{"formula": "tetragonal NaGdRu₄P₄", "sg": "P4/mmm", "xc": "r2SCAN", "bulk modulus B [GPa]": 115}
{"formula": "orthorhombic MgZnS₂", "sg": "Pna2₁", "xc": "HSE06", "formation enthalpy [eV/atom]": -1.27}
{"formula": "Na3AgC4", "sg": "R-3m", "xc": "r2SCAN", "net magnetization [μB per atom]": 0.00}
{"formula": "orthorhombic TaWFe₂B₂", "sg": "Pmn2₁", "xc": "r2SCAN", "crystallographic density Dx [g cm⁻³]": 12.79, "crystal binding energy relative to isolated atoms [eV/atom]": 6.71, "DOS at EF [per eV per atom]": 0.382}
{"formula": "monoclinic Eu(OH)Cl·2H₂O", "sg": "P2₁", "xc": "r2SCAN+rVV10", "remark": "the magnetic order is undecided", "net magnetization [μB per atom]": 0.70}
{"formula": "trigonal AgScTi₂Te₆", "sg": "P-31m", "xc": "r2SCAN", "net magnetization [μB per atom]": 0.00}
{"formula": "monoclinic Y₄Ni₂TlGe₄", "sg": "C2/m", "xc": "r2SCAN", "V/N [Å^3/atom]": 20.0}
{"formula": "Pb2MnNbO6", "sg": "Cm", "xc": "r2SCAN+U", "theoretical bandgap energy [eV]": 1.17}
{"formula": "monoclinic K₆LaSb₃", "sg": "C2/m", "xc": "r2SCAN+rVV10", "theoretical bandgap energy [eV]": 1.45}
{"formula": "Al3BN4", "sg": "Pmn21", "xc": "r2SCAN", "V/N [Å^3/atom]": 9.2}
{"formula": "rhombohedral europium oxychloride", "sg": "R-3m", "xc": "the Hubbard-I limit (on PBEsol, with multiplets scaled to measurement)", "energy to transfer an electron from the filled bands into the 4f shell [eV]": 3.2, "lanthanide valence in the Hubbard-I approximation": 3}
{"formula": "rhombohedral Ba₂Fe₄Cr₂O₁₁", "sg": "R3", "case": "double counting: following, kelvin: 600", "xc": "PBEsol+DMFT at 600 K, paramagnetic", "DMFT spectral gap in the paramagnetic state [eV]": 2.6, "largest long-lived local moment along one axis in paramagnetic DMFT [μ_B]": 4.7, "maximum DMFT instantaneous local moment √⟨m_z²⟩ [μ_B]": 4.71}